Calculated properties

DFT (PBE) gives C1 N4 Si2 (Aea2, orthorhombic) (+3.6% (001) biaxial strain, out-of-plane dimension fixed) (remark: doubtful) a hole mass (harmonic mean over directions) of 1.868 m_e.
PBE+D3(BJ) gives Al3 As2 B3 N4 (Amm2, orthorhombic) a formation energy of -0.35 eV per atom.
MACE-MPA-0 (machine-learned potential) gives 2H delafossite copper(I) gallium oxide a shear modulus (Hill average) of 50.71 GPa, a Young's modulus (Hill average) of 134.7 GPa, an elastic constant C11 of 190.6 GPa, an elastic constant C12 of 69.22 GPa, an elastic constant C13 of 82.60 GPa and an elastic constant C33 of 394.7 GPa.
DFT (PBE) gives cubic double perovskite Ba2CaOsO6 (remark: not the ground state) a magnetic moment of 0.18 μB per atom.
GFN1-xTB (tight binding) gives NiSi2 (Fm-3m) (at 1.5 GPa) a lowest optical phonon at the zone centre (negative if imaginary) of 184.2 cm⁻¹.
GFN1-xTB (tight binding) predicts that C1 Hf1 N4 Ti4 (R3m, rhombohedral) (-1.5% biaxial strain parallel to (0001)) has an energy relative to the unstrained cell of 5.909 meV/atom and a mean in-plane stress, positive in tension of -7.146 GPa.
PBE+U gives thulium orthoferrite (Cc, monoclinic) a volume of 12.4 Å³ per atom. Measurements on TmFeO3 (Pnma) find a volume of 11.10 Å³/atom (diffraction).
rSCAN predicts that GeSb2SeTe3 (Imm2) (at 1 GPa) has a calculated band gap of 0.00 eV.
LAK predicts that ordered Cr2S1.5Se1.5 (R3, rhombohedral) (+0.8% strain applied along the [0001] axis) has a largest spin moment on one atom of 2.982 μB.
DFT (PBE) predicts that B2 In1 O6 Sc1 (R-3, rhombohedral) (-1.2% strain applied along the [1-100] axis) has a calculated smallest direct gap of 4.466 eV.
DFT-LDA predicts that the ruthenium platinum nickel germanide RuPtNi2Ge4 (Pm, monoclinic) (+0.75% biaxial strain parallel to (010)) has a volume of 14.0 Å³ per atom.
GFN1-xTB (tight binding) predicts that carborundum (P3m1, trigonal) (+3% biaxial strain parallel to (10-10)) has a hole mass (harmonic mean over directions) of 0.895 m_e, an energy relative to the unstrained cell of 27.44 meV/atom and a mean in-plane stress, positive in tension of 12.47 GPa. Experiment gives unstrained SiC (α, P63mc) a hole mass of 1 m_e (weighted average).